{"formula": "rock-salt TiN", "sg": "Fm-3m", "case": "+1.5% biaxial strain in the (001) plane", "xc": "DFT-HSE06", "electronic density of states near the Fermi level (within about 0.2 eV) [states/eV per atom]": 0.340, "Fermi-surface average of vF [10⁵ m/s]": 8.840}
{"formula": "B8 AlAs", "case": "+1% uniaxial strain along [0001]", "xc": "DFT-r2SCAN", "volume per atom [Å3/atom]": 18.1, "experimental value": "unstrained AlAs (F-43m): volume 22.67 Å³/atom (diffraction)"}
{"formula": "ZrS2", "sg": "R-3m, rhombohedral", "xc": "r2SCAN+D3(BJ)", "volume per atom [Å3/atom]": 23.0}
{"formula": "Ni2P", "sg": "I4/mcm, tetragonal", "case": "at 8 GPa", "xc": "DFT-r2SCAN", "volume per atom [Å3/atom]": 10.8, "experimental value": "Ni2P (P-62m) at ambient pressure: volume 11.17 Å³/atom (diffraction)"}